First-principles data

compound & space group & case & theory & remark & computed band gap [eV] & experiment \\
\hline
MgTaRuAu & F-43m & - & HSE06 & - & 0.00 & - \\
AgInTe2 & I-42d & at 1 GPa & PBEsol & doubtful: the gap is so narrow that the bands may be crossed or inverted & 0.13 & AgInTe2 (I-42d) at ambient pressure: band gap = 0.96 eV \\
C$_6$H$_8$B$_2$Se$_4$ & P-1 & - & r2SCAN+D3(BJ) & - & 2.40 & - \\
SrMn7O12 & Im-3 & -3% biaxial strain in the (001) plane & PBEsol & - & 0.00 & - \\
Li$_8$TeSe$_3$O$_{16}$ & P2 & - & DSH & - & 6.14 & - \\
C$_{10}$H$_8$Br$_2$Cl$_2$N$_2$Pt & P-1 & - & rVV10 & - & 1.88 & - \\
karrooite (MgTi$_2$O$_5$) & Cmcm & - & HSE06 & - & 4.42 & band gap = 3.4 eV (pseudobrookite) \\
La$_2$Fe$_2$SiGe$_3$ & Pm & - & r2SCAN+rVV10 & - & 0.00 & - \\